{"formula": "SrTi2SnO6", "sg": "No. 155", "xc": "r2SCAN meta-GGA", "remark": "doubtful", "average electron effective mass [m₀]": 0.72}
{"formula": "Ag", "sg": "Fm-3m", "measured": "C44 45.5 GPa (fcc, single crystal)", "xc": "GGA-PBEsol", "elastic modulus C44 [GPa]": 53.70}
{"formula": "GdPrReB2", "sg": "No. 62", "xc": "PBE+U", "average volume per atom [Å^3/atom]": 19.8}
{"formula": "VFeP8", "sg": "No. 15", "xc": "GGA-PBE", "lattice constant a [Å]": 5.190, "cell parameter along the b axis [Å]": 10.79, "cell length c [Å]": 11.07, "∠(a, c) of the conventional cell [deg]": 94.80}
{"formula": "Au2In6Bi", "sg": "No. 164", "xc": "SevenNet-0 (machine-learned potential)", "GH [GPa]": 6.02, "modulus of elasticity (Hill average) [GPa]": 17.14, "elastic modulus C11 [GPa]": 43.77, "elastic modulus C12 [GPa]": 31.53, "elastic modulus C13 [GPa]": 35.93, "elastic modulus C33 [GPa]": 53.82}
{"formula": "KYTi2O6", "sg": "No. 123", "xc": "MACE-MPA-0 (machine-learned potential)", "elastic modulus C44 [GPa]": 89.02, "Hill-averaged Poisson ratio": 0.273, "aggregate compressional wave velocity VP [km s⁻¹]": 8.351, "isotropic aggregate VS [km s⁻¹]": 4.670, "θD^el [K]": 679.0}
{"formula": "FeTe", "sg": "Cmme", "measured": "FeTe (P4/nmm): density 6.8 g/cm³", "xc": "rev-vdW-DF2", "lattice constant a [Å]": 5.185, "cell parameter along the b axis [Å]": 5.364, "cell length c [Å]": 6.278, "ρ [g cm⁻³]": 6.978, "average nearest-neighbor distance [Å]": 2.532, "shortest Te nearest-neighbour distance [Å]": 2.532}
{"formula": "Ga2AlP3", "sg": "No. 9", "xc": "GGA-PBEsol", "formation energy from the elements [eV/atom]": -0.46}
{"formula": "PbBiO2Cl", "sg": "No. 63", "case": "-3% equibiaxial strain in (100)", "measured": "unstrained PbBiO2Cl (Cmcm): volume 19.49 Å³/atom (diffraction)", "xc": "PET-OMat-S+D3(BJ) (machine-learned potential)", "average volume per atom [Å^3/atom]": 18.7}
{"formula": "MgCl2", "case": "sheet", "xc": "GGA-PBEsol", "average in-plane Young's modulus of the sheet [N/m]": 38.18}
{"formula": "In4TiAlAs5P", "sg": "No. 8", "xc": "GGA-PBE", "computed band gap Eg [eV]": 0.00}
{"formula": "Ga3ScO6", "sg": "Cm", "xc": "GFN1-xTB (tight binding)", "average volume per atom [Å^3/atom]": 10.8}
{"formula": "sphalerite (zinc monosulfide)", "case": "[001]–[110] shear strain: +1.5%", "measured": "unstrained ZnS (F-43m): highest zone-centre phonon 276.9 cm⁻¹ (inelastic neutron scattering at room temperature)", "xc": "GGA-PBEsol", "remark": "without LO-TO splitting", "top zone-centre optical mode [cm⁻¹]": 282}
{"formula": "Pb2ZrSiO6", "sg": "No. 38", "xc": "r2SCAN meta-GGA", "average electron effective mass [m₀]": 0.32}
{"formula": "cotunnite (plumbous chloride)", "sg": "No. 62", "case": "+3.6% equibiaxial strain in (010)", "xc": "GGA-PBE", "average electron effective mass [m₀]": 0.94}
{"formula": "InAl2GaP3Sb", "sg": "No. 1", "xc": "SevenNet-l3i5 (machine-learned potential)", "remark": "without LO-TO splitting", "top zone-centre optical mode [cm⁻¹]": 401}
{"formula": "rhombohedral lanthanum aluminium oxide", "measured": "band gap 5.6 eV (single crystal, optical measurement)", "xc": "HSE06 hybrid DFT", "computed min. direct gap [eV]": 5.544}
{"formula": "K3Ag3Bi2", "sg": "No. 187", "xc": "PET-OMat-S (machine-learned potential)", "average volume per atom [Å^3/atom]": 33.1}
{"formula": "CdSnN2", "sg": "R3m", "case": "on the lattice of ZnSnN2", "xc": "DFT-LDA", "average nearest-neighbor distance [Å]": 1.987, "mean distance d_avg of the 4 nearest atoms from the Cd site [Å]": 2.080}
{"formula": "GeSi6C7", "sg": "I-4m2", "xc": "GGA-PBE", "ρ [g cm⁻³]": 3.595, "average nearest-neighbor distance [Å]": 1.904, "lattice constant a [Å]": 3.120, "cell length c [Å]": 30.87, "mean distance d_avg of the 4 nearest atoms from the Ge site [Å]": 1.967}
{"formula": "Ba2LuNbO6", "sg": "No. 225", "xc": "BLYP", "average volume per atom [Å^3/atom]": 15.6}
{"formula": "ZrNbH4", "sg": "No. 166", "xc": "PET-OMat-S (machine-learned potential)", "average volume per atom [Å^3/atom]": 8.6}
{"formula": "Ti2Ta2NbCo5", "sg": "No. 123", "case": "+3% biaxial (110) strain at constant perpendicular cell length", "xc": "GGA-PBEsol", "remark": "doubtful", "first-shell Co bond distance (max.) [Å]": 3.139}
{"formula": "HfZrSi2O8", "sg": "Pmmm", "xc": "GGA-PBE", "computed band gap Eg [eV]": 1.90}